When the (001) surface of Cu2Ni3Sn2 (space group C2/m) (9.7 Å film) is calculated with LDA (remark: doubtful: it includes the strain energy of another functional's geometry), the surface energy is 1.62 J/m².

We ran rSCAN on the (010) surface plane of titanium tantalum silicide (TiTaSi4) (space group P21/m, No. 11) (film thickness 5.4 Å) and found that its work function is 4.69 eV.

When a neutral O vacancy (VO) in Sr2Ca2Sb2O (space group Imm2, No. 44) (35 atoms per supercell) is calculated with PBEsol, the calculated widest gap near the Fermi level is 0.550 eV and the calculated gap between filled and empty levels is 0.116 eV.

When CaMgTe4 (space group P21/c) is calculated with PBEsol, the volume is 31.4 Å³ per atom.

We ran PBE+D3(BJ)+SOC on a 2D sheet of SnSSe (space group P-3m1, No. 164) (2 ML) and found that its calculated band gap is 0.83 eV. Measurements on SnSSe (alloy, P-3m1) find a band gap of 1.59 eV (nanostructure, diffuse reflectance).

When a 2D sheet of 1T-titanium(IV) selenide (4 ML) is calculated with LDA, the cleavage energy is 0.33 J/m².

When InGaScAlO6 (space group R3, No. 146) is calculated with SevenNet-l3i5 (machine-learned potential), the shear modulus (Hill average) is 82.18 GPa, the Young's modulus (Hill average) is 214.6 GPa, the elastic constant C11 is 321.9 GPa, the elastic constant C12 is 152.0 GPa, the elastic constant C13 is 113.6 GPa and the elastic constant C33 is 266.6 GPa.

When the (0001) surface of Ni2In3 (space group P-3m1) (15.7 Å film) is calculated with LDA, the density of states within about 0.2 eV of the Fermi level is 0.346 states/eV per atom.

When tungsten molybdenum silicide (WMo2Si6) (space group C222, No. 21) is calculated with PET-MAD-S 1.6 (machine-learned potential), the shear modulus (Hill average) is 139.2 GPa, the Young's modulus (Hill average) is 334.6 GPa, the Poisson's ratio (Hill average) is 0.202, the longitudinal speed of sound in a polycrystal is 7.014 km/s, the transverse speed of sound in a polycrystal is 4.288 km/s and the elastic Debye temperature is 595.6 K.

We ran HSEsol on the (11-20) surface plane of tin silicide (SnSi5) (space group P3m1, No. 156) (4.0-Å-thick slab passivated with hydrogen) and found that its ionization potential is 5.54 eV.

When the In2PBr (100) surface (space group Pmn21, No. 31) (film thickness 4.1 Å) is calculated with PBEsol, the calculated band gap is 0.81 eV.

We ran HSE06@PBE on HfZrN2Cl2 (space group R3m, No. 160) and found that its calculated widest gap near the Fermi level is 3.151 eV and its calculated gap between filled and empty levels is 3.151 eV.

We ran PBE0@PBE on a sheet of InGaSe2 (space group R3m) (2 layers) (remark: doubtful) and found that its electron affinity is 4.19 eV.

When the (110) surface plane of sinoite (disilicon dinitride oxide) (film thickness 4.7 Å) is calculated with PBEsol, the electron affinity is 3.44 eV.

We ran r2SCAN on the Ce2NAs (11-20) surface (space group R-3m, No. 166) (film thickness 5.6 Å) (remark: doubtful) and found that its density of states within about 0.2 eV of the Fermi level is 2.527 states/eV per atom.

We ran PET-OMat-S (machine-learned potential) on Cu3Au-type TiZn3 and found that its volume is 15.1 Å³ per atom. In experiments on it, the volume is 15.20 Å³/atom (diffraction).